Computed values

We ran HSE06 on Cd8S4SeTe3 in Cm and found that its computed widest gap in the density of states around E_F is 1.025 eV and its computed E_LUMO − E_HOMO is 1.025 eV.

We ran HSE06 on orthorhombic CrZnScO4 in Imma, No. 74 and found that its computed widest gap in the density of states around E_F is 4.439 eV, its computed E_LUMO − E_HOMO is 4.439 eV and its maximum atom-resolved spin moment is 2.582 μ_B.

When Sb_As in orthorhombic In4P3As in Pmm2, No. 25 (1-in-4 replacement) is calculated with evGW0@r2SCAN, the computed widest gap in the density of states around E_F is 0.729 eV and the computed E_LUMO − E_HOMO is 0.729 eV.

We ran HSE12s on monoclinic Bi2ScS4Br in C2/m, No. 12 (remark: doubtful: the step to a band edge, which was taken from another method's bands, may not hold here) and found that its computed widest gap in the density of states around E_F is 2.809 eV and its computed E_LUMO − E_HOMO is 2.809 eV.

When TiSi2C3 in P3m1 is calculated with PBEsol, the computed widest gap in the density of states around E_F is 1.220 eV and the computed E_LUMO − E_HOMO is 1.220 eV.

We ran HSE06 on ilmenite-type SnZnO3 and found that its computed widest gap in the density of states around E_F is 3.423 eV and its computed E_LUMO − E_HOMO is 3.423 eV. Measurements on it find a band gap of 3.7 eV (powder, optical absorption).

We ran HSE06 on Sb_Bi in tetragonal InBiCu2Se4 in I-42m, No. 121 (1-in-4 replacement) and found that its computed widest gap in the density of states around E_F is 0.910 eV and its computed E_LUMO − E_HOMO is 0.910 eV.

When Na_Rb in orthorhombic RbH3O2 in Cmc2_1, No. 36 (1-in-6 replacement) is calculated with evGW0@r2SCAN, the computed widest gap in the density of states around E_F is 7.270 eV and the computed E_LUMO − E_HOMO is 7.270 eV.

When Sb_As (site 1 of 2) in tetragonal Al3In2PAs4 in I-4m2, No. 119 (1-in-12 replacement) is calculated with PBEsol, the computed widest gap in the density of states around E_F is 0.828 eV and the computed E_LUMO − E_HOMO is 0.828 eV.

When rhombohedral CuSr2O2Cl in R-3m, No. 166 is calculated with HISS, the computed widest gap in the density of states around E_F is 4.777 eV and the computed E_LUMO − E_HOMO is 4.777 eV.

When Li substituting for As in CdAs2 in I4122 (1 in 16) is calculated with HSE06, the computed widest gap in the density of states around E_F is 0.726 eV and the computed E_LUMO − E_HOMO is 0.726 eV. Experiment gives undoped CdAs2 (I4122) a band gap of 1.0 eV (approximate value, crystalline).

When Gd_W in scheelite-type WBaO4 in I4_1/a, No. 88 (1-in-4 replacement) is calculated with HSE06, the computed widest gap in the density of states around E_F is 2.441 eV, the computed E_LUMO − E_HOMO is 1.264 eV, the total spin magnetic moment of the cell is 4 μ_B and the maximum atom-resolved spin moment is 6.791 μ_B.

When In3Ga2Sb5 in F222 is calculated with HSE06, the computed widest gap in the density of states around E_F is 0.299 eV and the computed E_LUMO − E_HOMO is 0.299 eV.

We ran HSE06 on Tl_In in trigonal AlGa2InP4 in P3m1, No. 156 (1-in-4 replacement) and found that its computed widest gap in the density of states around E_F is 1.732 eV and its computed E_LUMO − E_HOMO is 1.732 eV.

We ran MN15-L on Sc substituting for Mg (site 2 of 2) in MgBiO3 in R3 (1 in 8) (remark: doubtful) and found that its computed widest gap in the density of states around E_F is 1.159 eV.

We ran HSE06 on Bi_Se (site 2 of 2) in orthorhombic ZnCdSeTe in I2_12_12_1, No. 24 (1-in-8 replacement) and found that its computed widest gap in the density of states around E_F is 0.587 eV and its computed E_LUMO − E_HOMO is 0.000 eV.

We ran HISS on Cu_Ag (site 2 of 2) in tetragonal SnAg2MgTe4 in I-4, No. 82 (1-in-8 replacement) and found that its computed widest gap in the density of states around E_F is 1.464 eV and its computed E_LUMO − E_HOMO is 1.464 eV.

When neutral V_O (next to 3 Mg and 1 Zn) in tetragonal ZnMgO2 in P-42_1m, No. 113 (supercell of 32 atoms) is calculated with B3LYP, the computed widest gap in the density of states around E_F is 2.543 eV and the computed E_LUMO − E_HOMO is 2.543 eV. Experiment gives Mg0.5Zn0.5O (alloy) a band gap of 4.5 eV (film).

When Y_Sb in rhombohedral SnSb2Te4 in R-3m, No. 166 (Y doping level: 12.5%) is calculated with HSE06, the computed widest gap in the density of states around E_F is 0.877 eV and the computed E_LUMO − E_HOMO is 0.877 eV.

When triclinic InHS in P-1, No. 2 is calculated with TASK, the computed widest gap in the density of states around E_F is 2.429 eV and the computed E_LUMO − E_HOMO is 2.429 eV.

We ran HSE06 on neutral Zn_Cd (site 3 of 4) in monoclinic Zn3Cd4MgS8 in Cm, No. 8 (supercell of 32 atoms) and found that its computed widest gap in the density of states around E_F is 2.665 eV and its computed E_LUMO − E_HOMO is 2.665 eV.

When Ni_Cd in orthorhombic CdAg2SiS4 in Pmn2_1, No. 31 (1-in-4 replacement) is calculated with PBEsol (remark: doubtful), the computed widest gap in the density of states around E_F is 0.758 eV. In experiments on undoped CdAg2SiS4 (Pmn21), the band gap is 2.56 eV (powder, diffuse reflectance).

We ran DSH on Be_Li (site 2 of 2) in hexagonal LiO (1-in-16 replacement) (remark: doubtful) and found that its computed widest gap in the density of states around E_F is 5.416 eV. Measurements on undoped LiO (P63/mmc) find an optical gap of 3.0 eV (powder, 295 K, UV/Vis diffuse reflectance).

When Se substituting for As in In3Al2AsSb4 in I-4m2 (1 in 5) is calculated with HSE06, the computed widest gap in the density of states around E_F is 0.534 eV and the computed E_LUMO − E_HOMO is 0.000 eV.